DFT results

Q: What does r2SCAN+rVV10 give for L12 Mn3Ge?
A: The electronic DOS in a window of about ±0.2 eV centered on the Fermi energy is 0.604 states/eV per atom, the average electron speed at the Fermi level is 2.704 10⁵ m/s, the degree of spin polarisation around EF is -42.16 % and the maximum spin magnetic moment on a single atom is 3.211 μ_B.
Experimentally, Mn3Ge (Pm-3m) has an ordered moment of 0.87 μB (powder, for Mn, saturation magnetisation per Mn).

Task: estimate the revTPSS result for BiAl2Ni3 [P-6m2].
Answer: electronic DOS in a window of about ±0.2 eV centered on the Fermi energy 0.419 states/eV per atom

Q: What does DFT-PBEsol give for InCu2 [Cmcm]?
A: The electronic DOS in a window of about ±0.2 eV centered on the Fermi energy is 0.278 states/eV per atom, the direction-averaged Drude plasma frequency is 7.803 eV and the directionally averaged resistivity–mean free path product is 9.271 10⁻¹⁶ Ω m².

Task: estimate the DFT (LDA) result for Ti6Cd2Cu [Fmmm] (+0.75% uniaxial strain along [010]).
Answer: electronic DOS in a window of about ±0.2 eV centered on the Fermi energy 0.844 states/eV per atom

Q: What does DFT (r2SCAN) give for RuBaAs2 [R-3m]?
A: The electronic DOS in a window of about ±0.2 eV centered on the Fermi energy is 0.526 states/eV per atom, the direction-averaged Drude plasma frequency is 3.164 eV, the Drude plasma frequency for light polarized in the basal plane is 3.688 eV, the intraband plasma energy for polarisation parallel to the c axis is 1.680 eV, the directionally averaged resistivity–mean free path product is 21.77 10⁻¹⁶ Ω m² and the (ρλ)_ab is 16.28 10⁻¹⁶ Ω m².

Task: estimate the WC result for Ti2TaZrSi4 [Pm].
Answer: electronic DOS in a window of about ±0.2 eV centered on the Fermi energy 0.462 states/eV per atom

Task: estimate the DFT (LDA) result for CuPtScMg [F-43m].
Answer: electronic DOS in a window of about ±0.2 eV centered on the Fermi energy 0.567 states/eV per atom and average electron speed at the Fermi level 6.117 10⁵ m/s

Task: estimate the DFT (r2SCAN) result for Al2Pt3PdZr2 [P3m1].
Answer: electronic DOS in a window of about ±0.2 eV centered on the Fermi energy 0.541 states/eV per atom